Computed values

orthorhombic Mg4SSe2Te (Aem2) by GW (G₀W₀@HSE06) => computed E_gap 3.35 eV
tetragonal Sr4CaS5 (I4/mmm) by WC => reciprocal of the direction-averaged inverse hole effective mass 0.515 m_0, Voigt–Reuss–Hill shear modulus 36.20 GPa, polycrystalline Young's modulus (Hill) 89.46 GPa, elastic stiffness coefficient c11 101.8 GPa, elastic stiffness coefficient c12 48.50 GPa
3R-LaCuO2 by GGA-PBEsol => V/N 17.7 Å³ per atom [experiment: volume = 18.10 Å³/atom (diffraction)]
Sn6CSe2 (C2/m) by GGA-PBEsol => electronic density of states near the Fermi level (within about 0.2 eV) 0.368 states/eV per atom
monoclinic sodium octafluorotantalate (C2/c), at 6 GPa by evGW0@PBEsol => computed smallest direct gap 10.19 eV
orthorhombic Mg3P2O8 (Cmce), -2% biaxial strain in the (001) plane by GGA-PBEsol => computed E_gap 5.07 eV
In4Se3S2 (C2/m) by r²SCAN => unit cell dimension a 13.40 angstrom, b 3.955 angstrom, c-axis lattice parameter 9.833 angstrom, calculated density 5.649 g/cm3, ⟨dNN⟩ 2.718 angstrom, lattice angle β of the conventional cell 120.9 degrees
cubic scandium phosphide (Fm-3m), on the lattice of GaP by HSE => electronic density of states near the Fermi level (within about 0.2 eV) 0.086 states/eV per atom
tetragonal TaMoCo6 (I4mm) by EAM (force field) => V/N 12.3 Å³ per atom
rhombohedral Mg2AuZn3 (R-3m) by PET-OMat-S (machine-learned potential) => Voigt–Reuss–Hill shear modulus 35.22 GPa, polycrystalline Young's modulus (Hill) 91.25 GPa, elastic stiffness coefficient c11 120.0 GPa, elastic stiffness coefficient c12 44.56 GPa, elastic stiffness coefficient c13 52.73 GPa, elastic stiffness coefficient c33 131.5 GPa
In2AlNAs2 (Imm2) by PET-OMat-S (machine-learned potential) => bulk modulus B0 73 GPa
orthorhombic Ni3Sn (Pmmn) by r²SCAN => enthalpy of formation -0.14 eV per atom [experiment: Ni3Sn (LT, P63/mmc): formation enthalpy = -99.6 kJ/mol (298 K, nominal composition Ni0.74Sn0.26, tin solution calorimetry)]